Calculated properties

Compound, Space group, experiment, Functional, Formation energy per atom [eV per atom]
PdIn, Pm-3m, "formation enthalpy -122.8 kJ/mol (powder, 320 K, liquid-tin solution calorimetry)", rev-vdW-DF2, -0.5